Crystal  Space group  Case  measured  Method  Remark  Result
cubic LiNi2Sn  No. 225  -  -  PBEsol  -  bulk modulus 126 GPa
cubic LuLi  No. 221  -  -  r2SCAN  -  bulk modulus 34 GPa
rhombohedral Ni3Y2S2  No. 166  on the lattice of Ni3In2S2  -  PBE  -  density of states within about 0.2 eV of the Fermi level 0.433 states/eV per atom
tetragonal ZrTaC2  No. 123  -  -  PET-OMat-S (machine-learned potential)  -  volume 12.0 Å³ per atom
fluorite-type plumbous fluoride  -  -  longitudinal speed of sound = 3.43 km/s (fluorite, polycrystal), transverse speed of sound = 1.717 km/s (fluorite, single crystal, 300 K, Hill average of single-crystal constants, ultrasonic pulse), Debye temperature = 221.2 K (fluorite, single crystal, 300 K, from elastic constants, from Hill average velocities, ultrasonic pulse)  PBEsol  -  longitudinal speed of sound in a polycrystal 3.710 km/s; transverse speed of sound in a polycrystal 1.739 km/s; elastic Debye temperature 226.5 K
tetragonal Zn2STe  No. 115  -  -  r²SCAN+rVV10  -  mean electron effective mass 0.17 electron masses
delta-tungsten mononitride  -  on the lattice of WC  -  PBE  -  resistivity times mean free path, ρλ (in the basal plane) 5.988 10⁻¹⁶ Ω m²; resistivity times mean free path, ρλ (along c) 4.887 10⁻¹⁶ Ω m²
trigonal NbMo2  No. 164  -  -  PET-OMAD-S (machine-learned potential)  without LO-TO splitting  highest zone-center phonon frequency 225 cm⁻¹
rock-salt nickel monohydride  -  -  -  PBEsol  -  density of states within about 0.4 eV of the Fermi level 0.481 states/eV per atom; shear modulus (Hill average) 78.25 GPa; Young's modulus (Hill average) 210.5 GPa; elastic constant C11 318.3 GPa; elastic constant C12 180.0 GPa; elastic constant C44 84.99 GPa
zinc-blende SiGe  -  -  Si0.5Ge0.5 (alloy, amorphous): optical gap = 1.43 eV (film, hydrogenated a-Si,Ge:H, about 50 at.% Ge, magnetron sputtered, Tauc plot)  HSE06  -  computed band gap 1.11 eV
rock-salt TiC  Fm-3m  +2.25% shear strain between [110] and [001]  -  GFN1-xTB (tight binding)  without LO-TO splitting  highest zone-center phonon frequency 382 cm⁻¹
face-centered cubic gold  -  +1% biaxial strain in the (001) plane  unstrained Au (Fm-3m): volume = 16.88 Å³/atom (293 K, diffraction)  EAM (force field)  -  volume 17.0 Å³ per atom